| Compound | Symmetry | measured | Method | V/N [Å³ per atom] |
|---|---|---|---|---|
| half-Heusler LiInSn | - | volume = 24.80 Å³/atom (diffraction) | MACE-MPA-0 (machine-learned potential) | 25.8 |
| EuPtGa3 | Fmm2, no. 42 | - | DFT-PBEsol | 19.3 |
| CdO | Fm-3m | volume = 12.95 Å³/atom (diffraction) | DFT-PBE | 13.6 |
| HfNb3S8 | P-3m1 | - | PBE+D3(BJ) | 18.9 |
| Ga2PN | P-4m2 | - | PET-OMAD-S (machine-learned potential) | 15.4 |
| ordered MgSe0.75Te0.25 | Cm, no. 8 | - | SevenNet-l3i5+D3(BJ) (machine-learned potential) | 27.5 |
| ZrHfGeSiO8 | Pmmm | - | PW91 | 11.1 |
| InGaAlP3 | P3m1, no. 156 | - | DFT-PBEsol | 21.9 |